Computed values

PBEsol predicts that tetragonal Co$_{5}$Pd (P4/mmm, tetragonal) (+1.5% isotropic strain within the (110) plane) has an average volume per atom of 11 A^3/atom.

SevenNet-0 (machine-learned potential) predicts that monoclinic YScO$_{4}$ (Cm, monoclinic) (-1% isotropic strain within the (001) plane) has an average volume per atom of 12 A^3/atom.

r2SCAN gives Cu2ZnSnS4 (Pmn21) an average volume per atom of 20 A^3/atom. Experimentally, Cu2ZnSnS4 (I-4) has a volume of 20.02 Å³/atom (293 K, diffraction).

PET-OMat-S (machine-learned potential) gives MgSnBi2 (P4/mmm, no. 123) an average volume per atom of 29 A^3/atom.

MACE-MPA-0 (machine-learned potential) predicts that tetragonal VCrPt$_{6}$ (P4/mmm, tetragonal) (+0.75% isotropic strain within the (001) plane) has an average volume per atom of 15 A^3/atom.

r2SCAN gives trigonal GaAl$_{3}$NAs$_{3}$ (P3m1, trigonal) an average volume per atom of 19 A^3/atom.

GFN1-xTB (tight binding) predicts that AsBi3Se2Te4 (Imm2) has an average volume per atom of 26 A^3/atom.

rVV10 gives C4H8N10O8 (P-1) an average volume per atom of 10 A^3/atom. As measured, it has a volume of 9.79 Å³/atom (296 K, diffraction).